## Ba3O5SeTl2 in P4/mmm
LAK results
remark: doubtful: it includes the strain energy of another functional's geometry
formation energy per atom: -1.84 eV per atom

## Cu2GePd3 in Cmmm, under uniaxial strain of -3% in the [010] direction
AM05 results
volume: 13.3 Å³ per atom

## Cu2Eu3Mg2P4 in P-3m1
MACE-MPA-0 (machine-learned potential) results
second-order elastic constant C44: 45.38 GPa
polycrystalline Poisson's ratio ν (Hill average): 0.226
aggregate compressional wave velocity V_P: 4.747 km s⁻¹
transverse wave speed c_T in a polycrystalline solid: 2.825 km s⁻¹
θ_D from the mean sound velocity: 339.6 K

## CHfN2Zr2 in Immm
GAM results
volume: 12.3 Å³ per atom

## IGZO (InGaZnO4) in R3m, under uniaxial strain of +2% in the [0001] direction
PBEsol results
volume: 11.8 Å³ per atom

## GeO2 in Ibam
PBEsol results
calculated min. direct gap: 3.262 eV
experiment: GeO2 (rutile, P42/mnm): band gap = 4.68 eV (10 K, optical absorption)

## F6TiY in Fm-3m
r2SCAN+rVV10 results
DOS spin polarization near E_F: 100 %
largest local spin magnetic moment μ_spin: 0.778 μB

## ordered Ca2SiSe3.5S0.5 in Pm, under biaxial strain of +1.6% in the (100) plane, other dimensions fixed
r²SCAN results
remark: without LO-TO splitting
ω_max(Γ): 477 1/cm

## Cd4SeTe5Zn2 in P3m1
r²SCAN results
min. optical phonon freq. at Γ (imag. as negative): 20.47 1/cm

## K3OI in Pm-3m
HISS+SOC results
volume: 29.6 Å³ per atom
experiment: volume = 29.49 Å³/atom (diffraction)

## CaS5Zn4 in I-4m2
PBEsol results
formation energy per atom: -1.00 eV per atom

## Cd4S3Te in Pm
Stillinger-Weber (force field) results
θ_D from the mean sound velocity: 280.8 K

## CN3Zr4 in Cmmm
PBEsol results
electrical resistivity at 300 K: 13.0 uOhm cm

## FeNi4 in Immm, (100) plane strained biaxially by +3%
HSE06 results
magnetic moment per atom: 1.31 μB per atom
experiment: unstrained FeNi4 (fcc, Fm-3m): saturation moment per atom = 1 μB (0 K)

## B4AlPSb4 in R3m
WC results
N(E) within ~0.2 eV of E_F: 0.161 states/eV per atom

## Ga6InP4Sb3 in Cm
MACE-MPA-0 (machine-learned potential) results
θ_D from the mean sound velocity: 280.1 K

## N6Ta5V in P-6
r2SCAN+SOC results
volume: 11.0 Å³ per atom

## Pd2Si in P4/nmm
r²SCAN results
volume: 14.6 Å³ per atom
experiment: Pd2Si (P-62m): volume = 13.94 Å³/atom (diffraction)

## ordered Ga0.125Al0.875P in P3m1
PET-OMAD-S (machine-learned potential) results
formation energy per atom: -0.54 eV per atom

## calcium disulfide (CaS2) in Immm
N12 results
min. optical phonon freq. at Γ (imag. as negative): 140.4 1/cm
orientationally averaged electronic relative permittivity ε_r,∞: 5.105
polarization-averaged long-wavelength refractive index: 2.260

## Ti2SnSSe5 in P3m1
MS2 results
remark: doubtful: it includes the strain energy of another functional's geometry
formation energy per atom: -0.94 eV per atom

## BiLaO2Se in I4mm
PBEsol results
total (electronic + ionic) dielectric constant: 42.1

## B2 AgMg
HSE06 results
calculated bandgap energy: 0.00 eV
experiment: band gap = 0 eV (metallic, no gap)

## AgAl4Ni3 in Cmmm
LDA results
volume: 12.4 Å³ per atom